CH4Co2O7P2 (C2/c): theory against experiment

Volume: expt.: 10.36 Å³/atom (293 K, diffraction) | calculated: r²SCAN+rVV10 10.19 Å³/atom